First-principles data

VLiRb2S4 [Fddd] | PET-OMat-S (machine-learned potential) | volume: 29 Å³/atom; vs experiment: volume 27.53 Å³/atom (diffraction)
ZrNbO4 [P4/mmm] | SevenNet-l3i5 (machine-learned potential) | volume: 11 Å³/atom
Hf2NbZrSi4 [Pmmm] | PET-OMat-S (machine-learned potential) | volume: 17 Å³/atom
AgRb2Sb [Cmcm] | GGA-PBEsol | volume: 37 Å³/atom